Simulation summary

CoPtOSe [R3m], biaxially strained by +0.8% in the (0001) plane by PBEsol -> lattice constant a 3.092 Å, lattice constant c 19.75 Å, density 10.63 g/cm³, mean distance to the nearest neighbour 2.049 Å, shortest distance from Pt to its first shell of neighbours 1.976 Å, longest distance from Pt to its first shell of neighbours 1.976 Å
tetragonal tungsten silicide by PBEsol -> lattice constant a 3.204 Å, lattice constant c 7.819 Å, density 9.929 g/cm³, mean distance to the nearest neighbour 2.595 Å, shortest distance from W to another atom 2.609 Å [measured: a = 3.211, c = 7.868 Å (C11), density = 9.87 g/cm³ (C11b)]
Mn2Ir2SnSi [Pmn21], -2% biaxial strain in the (001) plane by PBE -> lattice constant a 3.983 Å, lattice constant b 6.034 Å, lattice constant c 7.745 Å, density 11.44 g/cm³, mean distance to the nearest neighbour 2.518 Å, shortest distance from Sn to its first shell of neighbours 2.601 Å
Al2YLaO6 [R32], biaxially strained by +0.5% in the (0001) plane by PBE -> lattice constant a 5.389 Å, lattice constant c 12.97 Å, density 5.769 g/cm³, mean distance to the nearest neighbour 2.009 Å, shortest distance from Y to its first shell of neighbours 2.297 Å, longest distance from Y to its first shell of neighbours 2.297 Å
AlGaNP [Pmm2] by PBE -> lattice constant a 3.512 Å, lattice constant b 3.572 Å, lattice constant c 4.948 Å, density 3.791 g/cm³, mean distance to the nearest neighbour 2.084 Å
NbSSe [P-6m2], uniaxially strained by +3% along [0001] by PBE+D3(BJ) -> lattice constant a 3.356 Å, lattice constant c 24.40 Å, density 5.692 g/cm³, mean distance to the nearest neighbour 2.521 Å, shortest distance from Nb to its first shell of neighbours 2.463 Å, longest distance from Nb to its first shell of neighbours 2.601 Å
Li5NCl2 [R-3m] by r2SCAN -> lattice constant a 3.623 Å, lattice constant c 28.56 Å, density 1.835 g/cm³, mean distance to the nearest neighbour 2.186 Å, shortest distance from Cl to its first shell of neighbours 2.505 Å, longest distance from Cl to its first shell of neighbours 2.560 Å
2H-silver gallate [P6_3/mmc], biaxially strained by -1.2% in the (0001) plane by PBE -> lattice constant a 3.002 Å, lattice constant c 12.58 Å, density 7.091 g/cm³, mean distance to the nearest neighbour 2.040 Å, shortest distance from Ag to its first shell of neighbours 2.117 Å, longest distance from Ag to its first shell of neighbours 2.117 Å
Si3P4 [I-43d] by PBE -> lattice constant a 8.079 Å, density 2.622 g/cm³, mean distance to the nearest neighbour 2.277 Å, shortest distance from Si to another atom 2.277 Å
Cd2SeTe [R-3m] by PBEsol -> lattice constant a 4.090 Å, lattice constant c 20.45 Å, density 7.256 g/cm³, mean distance to the nearest neighbour 2.878 Å, shortest distance from Te to its first shell of neighbours 2.984 Å, longest distance from Te to its first shell of neighbours 2.984 Å
modderite (cobalt monoarsenide), biaxially strained by -1.5% in the (001) plane by PBE -> lattice constant a 5.186 Å, lattice constant b 3.442 Å, lattice constant c 5.957 Å, density 8.362 g/cm³, mean distance to the nearest neighbour 2.309 Å, shortest distance from As to its first shell of neighbours 2.309 Å [measured: CoAs (orthorhombic MnP-type, Pnma): a = 5.28 Å (300 K, Pnma setting, powder XRD, on the paper's own axes); unstrained CoAs (Pnma): density = 8.22 g/cm³ (300 K)]
Sb2Se2Te [R-3m] by rVV10 -> lattice constant a 4.221 Å, lattice constant c 29.22 Å, density 5.844 g/cm³, mean distance to the nearest neighbour 2.941 Å [measured: a = 4.105 Å (tetradymite type)]
NiMnAs2 [P-3m1] by PBE (remark: not the ground state) -> lattice constant a 3.573 Å, lattice constant c 5.410 Å, density 7.313 g/cm³, mean distance to the nearest neighbour 2.453 Å, shortest distance from Ni to its first shell of neighbours 2.438 Å, longest distance from Ni to its first shell of neighbours 2.705 Å
SbNbS4 [P-6m2], biaxially strained by +1% in the (0001) plane by PBE+D3(BJ) -> lattice constant a 3.453 Å, lattice constant c 11.90 Å, density 4.635 g/cm³, mean distance to the nearest neighbour 2.570 Å, shortest distance from Nb to its first shell of neighbours 2.504 Å, longest distance from Nb to its first shell of neighbours 2.504 Å
Sr4In2PN [Amm2] by r2SCAN -> lattice constant a 5.506 Å, lattice constant b 3.914 Å, lattice constant c 22.37 Å, density 4.306 g/cm³, mean distance to the nearest neighbour 2.837 Å
NbScS4 [I-4m2], under an applied pressure of 3 GPa by PBEsol -> lattice constant a 4.880 Å, lattice constant c 10.04 Å, density 3.694 g/cm³, mean distance to the nearest neighbour 2.420 Å
Pb3HfZr2O9 [Cmmm] by PBEsol -> lattice constant a 5.839 Å, lattice constant b 17.64 Å, lattice constant c 4.114 Å, density 8.828 g/cm³, mean distance to the nearest neighbour 2.181 Å
NaCl-type thulium mononitride by PBE -> lattice constant a 4.826 Å, density 10.81 g/cm³, mean distance to the nearest neighbour 2.413 Å [measured: a = 4.8 Å, density = 10.84 g/cm³ (NaCl type)]
FeMo3N4 [P2/m], uniaxially strained by +3% along [010] by PBE -> lattice constant a 4.898 Å, lattice constant b 2.930 Å, lattice constant c 5.552 Å, density 8.333 g/cm³, mean distance to the nearest neighbour 2.127 Å, shortest distance from N to its first shell of neighbours 2.115 Å
trigonal yttrium oxide sulfide, biaxially strained by +1% in the (11-20) plane by PBE -> lattice constant a 3.826 Å, lattice constant c 6.685 Å, density 4.782 g/cm³, mean distance to the nearest neighbour 2.396 Å, shortest distance from S to its first shell of neighbours 2.894 Å, longest distance from S to its first shell of neighbours 2.917 Å [measured: unstrained Y2O2S (La2O3 type, P-3m1): a = 3.78, c = 6.56 Å; unstrained Y2O2S (P-3m1): density = 4.9 g/cm³ (Tb-activated phosphor)]
W2Se3S [Cm], biaxially strained by +1.6% in the (001) plane by r2SCAN+D3(BJ) -> lattice constant a 11.50 Å, lattice constant b 6.637 Å, lattice constant c 7.470 Å, density 8.612 g/cm³, mean distance to the nearest neighbour 2.476 Å, shortest distance from W to its first shell of neighbours 2.414 Å
ZrTaSi2 [R-3m] by PBE -> lattice constant a 3.726 Å, lattice constant c 18.25 Å, density 7.455 g/cm³, mean distance to the nearest neighbour 2.611 Å
hexagonal tungsten mononitride [P-6m2], biaxially strained by -0.5% in the (11-20) plane by PBEsol -> lattice constant a 2.839 Å, lattice constant c 2.864 Å, density 16.36 g/cm³, mean distance to the nearest neighbour 2.176 Å, shortest distance from W to its first shell of neighbours 2.176 Å, longest distance from W to its first shell of neighbours 2.181 Å [measured: unstrained WN (delta, hexagonal, P-6m2): a = 2.893, c = 2.826 Å; unstrained WN (hexagonal, P-6m2): density = 15940 kg/m³]
InP3 [R-3m], at 2 GPa by PBE -> lattice constant a 7.469 Å, lattice constant c 9.918 Å, density 4.319 g/cm³, mean distance to the nearest neighbour 2.324 Å, mean distance from the In site to its 6 nearest neighbours 2.772 Å [measured: InP3 (R-3m) at ambient pressure: a = 7.449, c = 9.885 Å]